Simulation summary

crystal & space group & system & functional & remark & result & measured \\
\hline
PtPdSi & I-4m2 & - & revPBE & - & electronic DOS in a window of about ±0.2 eV centered on the Fermi energy 0.423 states/eV per atom; mean Fermi speed 6.890 10⁵ m/s & - \\
Na2FI & R-3m & - & DFT (PBEsol) & without LO-TO splitting & top zone-centre optical mode 211 cm⁻¹ & - \\
BaSrMoWO8 & I-4 & - & DFT (PBE) & - & conduction-band effective mass 2.28 m0 & - \\
TiO2-II & Pbcn & -1% uniaxial strain along [010] & GFN1-xTB (tight binding) & - & reciprocal of the direction-averaged inverse hole effective mass 1.028 m0; strain energy 0.537 meV/atom; uniaxial stress (tension positive) -1.835 GPa & unstrained TiO2 (anatase, I41/amd): hole mass 0.8 m_e (298 K) \\
InGaP2 & P3m1 & under biaxial strain of -2.25% in the (10-10) plane, other dimensions fixed & HSE06@PBE & - & theoretical direct gap E_g,dir 1.454 eV & unstrained InGaP2 (alloy, F-43m): band gap 1.9 eV (295 K) \\
BiIn2GaO6 & R3 & - & DFT (PBE) & - & conduction-band effective mass 0.58 m0 & - \\
Zr3Nb2C5 & I4/mmm & - & PET-MAD-S 1.6 (machine-learned potential) & - & mean atomic volume 12.3 Å3/atom & - \\
GaAl3PAs3 & R3m & - & DFT (PBE) & - & mean atomic volume 22.9 Å3/atom & - \\
Sb & I41/amd & - & TPSS & - & mean atomic volume 29.0 Å3/atom & Sb (R-3m): volume 29.99 Å³/atom (78 K, diffraction) \\
AlB7As8 & Imm2 & - & PBE+D3(BJ) & - & mean atomic volume 18.4 Å3/atom & - \\
TiSn2S6 & - & sheet, -0.75% biaxial strain in its plane & DFT (PBEsol) & - & electron affinity χ 5.79 eV & - \\
Re2S3Se & R3m & - & optB88-vdW & - & electronic DOS in a window of about ±0.2 eV centered on the Fermi energy 0.805 states/eV per atom & - \\
TiSiC2 & P63mc & - & PET-OMAD-S (machine-learned potential) & - & mean atomic volume 11.6 Å3/atom & - \\
SnSi4C5 & R3m & +1.5% equibiaxial strain in (0001) & DFT (PBEsol) & - & lattice constant a 3.221 Å; lattice parameter c 39.07 Å; crystal density 4.131 g/cm³; nearest-neighbor distance averaged over all atoms 1.908 Å; distance from silicon to the closest atom in its first coordination shell 1.855 Å; longest center-to-vertex distance in the Si coordination polyhedron 1.958 Å & - \\
Li7Mn4CoO12 & C2 & - & DFT-LDA & not the ground state & magnetic moment per atom 0.55 Bohr magnetons per atom & - \\
WMoN2 & P3m1 & - & PET-OMAD-S (machine-learned potential) & - & incompressibility 359 GPa & - \\